Computed values

When CdZr (P4/nmm) is measured, a = 3.124, c = 8.75 Å (B11).
Q: What does RPBE give for CdZr in P4/nmm?
A: The unit-cell edge length a is 3.149 angstrom and the unit cell dimension c is 9.264 angstrom.

Q: What does DFT (LDA) give for KNbO3 with the perovskite structure (epitaxial (001) film, in-plane biaxial strain of +1%, orthorhombic Amm2, pseudocubic a ≤ b) (remark: not checked against measurements)?
A: The lattice parameter along the a axis is 4.004 angstrom, the b is 4.004 angstrom, the cell length c is 3.927 angstrom, the volume per f.u. is 62.96 Å³ and the mean metal–anion–metal bridging angle between octahedra is 172.5 degrees.

Task: estimate the DFT (LDA) result for rock salt AlN with Zn on 33.3% of the cation sites and V on 16.7% of the cation sites (stress-free, one quasi-random Al24Zn16V8N48 cell) (remark: not checked against measurements).
Answer: cell parameter a 4.120 angstrom

Q: What does DFT-r2SCAN give for h-BN-like AlN with 16.7% La substitution on the cation sublattice, layers constrained to be planar (epitaxially strained to the (0001) plane of the wurtzite phase at -2% biaxial strain, single Al40La8N48 SQS) (remark: not checked against measurements)?
A: The cell parameter a is 3.186 angstrom and the c-axis length is 5.729 angstrom.

Q: What does DFT (LDA) give for the 4-formula-unit SrTiO3 perovskite supercell with 1 Hf substituted for Ti (film orientation: (001), biaxial strain: -3%, SG: P4, axes: pseudocubic, a ≤ b) (remark: not checked against measurements; for one orientation of the dopants)?
A: The lattice parameter along the a axis is 3.786 angstrom, the b is 3.786 angstrom, the cell length c is 4.030 angstrom, the volume per f.u. is 57.76 Å³ and the mean metal–anion–metal bridging angle between octahedra is 165.3 degrees.

As measured, TiSi2 (Fddd) has a = 4.8, b = 8.27, c = 8.55 Å (quoted from Rosenkranz and Frommeyer, on the paper's own axes).
Q: What does RPBE give for titanium disilicide (TiSi2) in Fddd (C54 phase, b < a < c)?
A: The unit-cell edge length a is 8.318 angstrom, the b is 4.834 angstrom and the unit cell dimension c is 8.601 angstrom.

Q: What does DFT-r2SCAN give for CaIn in I4/mmm?
A: The unit-cell edge length a is 7.340 angstrom and the unit cell dimension c is 8.387 angstrom.

Task: estimate the DFT-HSE06 result for wurtzite-structure GaN containing 25 at.% magnesium and 12.5 at.% niobium relative to total cations (fully relaxed, single Ga30Mg12Nb6N48 SQS) (remark: not checked against measurements).
Answer: cell parameter a 3.266 angstrom and c-axis length 5.221 angstrom

Q: What does DFT-PBEsol give for layered hexagonal (held flat) Al0.83Sc0.17N with compensating vacancies on 2.08% of the cation sites and compensating vacancies on 2.08% of the N sites (fully relaxed, single Al39Sc8N47 SQS)?
A: The cell parameter a is 3.362 angstrom and the c-axis length is 4.235 angstrom.

Q: What does DFT (LDA) give for rutile TiO2 with 1 In for Ti and 1 interstitial H in 8 formula units (lowest arrangement found, stress-free, space group P1, the ideal rutile cell's axes a ≤ b) (remark: not checked against measurements)?
A: The lattice parameter along the a axis is 4.522 angstrom, the b is 4.684 angstrom, the cell length c is 2.969 angstrom, the volume per f.u. is 31.44 Å³ and the maximum absolute deviation of the lattice angles α, β, γ from 90° is 1.3 degrees.

Q: What does DFT-r2SCAN give for wurtzite GaN with Sc on 8.33% of the cation sites ((0001) film at -2% biaxial strain, one quasi-random Ga44Sc4N48 cell) (remark: not checked against measurements)?
A: The cell parameter a is 3.148 angstrom and the c-axis length is 5.261 angstrom.

Task: estimate the r2SCAN+rVV10 result for a rutile-based superlattice of TiO2 and HfO2 layered parallel to the (100) plane (period of 2 + 2 cation planes, relaxed to zero stress, Pc symmetry, axes referred to ideal rutile) (remark: not checked against measurements).
Answer: lattice parameter along the a axis 4.698 angstrom, b 4.692 angstrom, cell length c 3.124 angstrom, volume per f.u. 34.44 Å³ and maximum absolute deviation of the lattice angles α, β, γ from 90° 0.1 degrees

Q: What does DFT-r2SCAN give for NV3Zn2 in P4_132?
A: The unit-cell edge length a is 6.520 angstrom.

Task: estimate the DFT-r2SCAN result for rock salt GaN with Ca on 4.17% of the cation sites and Si on 4.17% of the cation sites (stress-free, one quasi-random Ga44Ca2Si2N48 cell) (remark: not checked against measurements).
Answer: cell parameter a 4.239 angstrom

Q: What does DFT-r2SCAN give for rock salt Al0.67Sc0.33N with Mg on 8.33% of the cation sites and Ti on 8.33% of the cation sites (stress-free, one quasi-random Al24Sc16Ti4Mg4N48 cell) (remark: not checked against measurements)?
A: The cell parameter a is 4.256 angstrom.

Task: estimate the RPBE result for PtTe in R-3m (remark: without dispersion, so weakly bound layers or chains may lie too far apart).
Answer: a_hex 4.042 angstrom and c_hex 21.382 angstrom